Simulation summary

- Sc2YAl3N6 [P3m1]: r2SCAN+rVV10 volume 10.3 A^3/atom
- rhombohedral lanthanum zinc nickel oxide (La$_{2}$ZnNiO$_{6}$) [R$\bar{3}$, rhombohedral]: r2SCAN+rVV10 volume 11.4 A^3/atom
- tetragonal HfScCu intermetallic [I4mm, tetragonal]: DFT-r2SCAN volume 19.0 A^3/atom
- monoclinic gallium aluminum telluride (GaAlTe$_{3}$) [Cc, monoclinic]: DFT (LDA) volume 30.3 A^3/atom
- alpha-quartz germanium(IV) oxide [P3$_{1}$21, trigonal], (0001) biaxial strain, ε = +3%: rigid-ion Morse (force field) (remark: doubtful) volume 17.3 A^3/atom [measured: unstrained GeO2 (P3121): volume 13.54 Å³/atom (298 K, diffraction)]
- rhombohedral RbNCO [R3m, rhombohedral]: MACE-MPA-0 (machine-learned potential) volume 23.5 A^3/atom
- BaAuAs [P-6m2]: OFR2 volume 26.7 A^3/atom
- tetragonal CaLiBN$_{2}$ [I$\bar{4}$m2, tetragonal]: PET-OMAD-S (machine-learned potential) volume 15.9 A^3/atom
- trigonal IrCu$_{2}$Al$_{3}$ intermetallic [P$\bar{3}$m1, trigonal]: HSE03+SOC volume 13.3 A^3/atom
- orthorhombic TiMo$_{2}$Ni$_{9}$ intermetallic [Fmmm, orthorhombic]: r2SCAN+rVV10 volume 11.4 A^3/atom
- tetragonal barium gallium aluminum selenide (BaGaAlSe$_{4}$) [P4/nbm, tetragonal], (001) biaxial strain, ε = -0.75%: DFT-HSE06 volume 29.0 A^3/atom
- trigonal TiWSi$_{2}$C$_{4}$ [P3m1, trigonal]: DFT-PBEsol volume 11.6 A^3/atom
- rhombohedral Na$_{2}$SiSeO$_{6}$ [R3, rhombohedral], (11$\bar{2}$0) biaxial strain, ε = +0.75%: DFT-PBEsol volume 10.8 A^3/atom
- ZnAlAsS [R3m], +3% biaxial strain in the (10-10) plane: DFT-PBEsol volume 21.9 A^3/atom
- SrCaZnAs2 [Cmc21]: DFT-r2SCAN volume 25.1 A^3/atom
- orthorhombic dizinc stannate [Cmmm, orthorhombic]: OFR2 volume 11.7 A^3/atom
- hexagonal TaMoRu₃Pt₃ [P6̄m2]: DFT-r2SCAN volume 14.7 A^3/atom
- rhombohedral gallium aluminum nitride (Ga$_{4}$Al$_{3}$N$_{7}$) [R3m, rhombohedral]: HISS volume 10.8 A^3/atom
- hexagonal titanium aluminum nitride (Ti$_{2}$AlN) [P6$_{3}$/mmc, hexagonal], +1% strain applied along the [1$\bar{1}$00] axis: DFT-PBEsol volume 12.9 A^3/atom
- rhombohedral Zn$_{3}$MgS$_{2}$Se$_{2}$ [R3m, rhombohedral], +0.5% strain applied along the [0001] axis: DFT (LDA) volume 21.0 A^3/atom
- tetragonal dysprosium iridium silicide (DyIrSi$_{3}$) [I4mm, tetragonal], -1% strain applied along the [100] axis: PET-OMat-S (machine-learned potential) volume 17.2 A^3/atom
- Heusler HfPd2Sn [Fm-3m]: PET-OMat-S (machine-learned potential) volume 18.0 A^3/atom
- monoclinic indium orthotantalate, (001) biaxial strain, ε = -1%: HSE12s volume 11.8 A^3/atom [measured: unstrained InTaO4 (P2/c): volume 11.98 Å³/atom (diffraction)]
- C49-titanium disilicide: rMS-RPBEl volume 14.3 A^3/atom [measured: TiSi2 (Fddd): volume 14.14 Å³/atom (diffraction)]
- tetragonal TaNbAl intermetallic [I4mm, tetragonal]: PET-OMat-S (machine-learned potential) volume 17.6 A^3/atom
- Hg2Zn4S5Se [R3m], -1% biaxial strain in the (0001) plane: CAM-B3LYP volume 22.2 A^3/atom
- Hf2TiSiC4 [P3m1]: DFT-r2SCAN volume 13.8 A^3/atom
- Mg3ZrRh4 [P4/mmm]: r2SCAN+rVV10 volume 15.3 A^3/atom
- WTiRu6 [P-6m2]: PET-MAD-S 1.6 (machine-learned potential) volume 14.0 A^3/atom
- TaAgAl [Imma]: EAM (force field) volume 17.4 A^3/atom
- trigonal Sr₂PdPtO₆ [P312]: DFT-r2SCAN volume 15.3 A^3/atom
- Be2Si [Fm-3m]: DFT-PBEsol volume 12.1 A^3/atom